With PBE, we obtain for a B2 CdY(111) slab a surface energy per unit area of 1.1 J m⁻².
Calculations on a L12 Pt₃Sc(111) slab with r2SCAN+rVV10 yield a surface energy per unit area of 2.3 J m⁻².
Calculations on melilite-type MgSr₂Ge₂O₇ with an estimate of Ce³⁺'s light (PBEsol ΔSCF and a learned potential's force constants) yield a predicted Stokes shift ΔS of the Ce³⁺ activator of 0.30 eV and an estimated FWHM of each of the two Ce³⁺ emission bands at 300 K of 220 meV.
With PBE, we obtain for CrB-type RhTh a D_calc of 11.90 g/cm³, an energy relative to competing phases of -135 meV atom⁻¹, a cohesive energy of 6.95 eV atom⁻¹ and a DOS(EF) of 0.62 per eV per atom.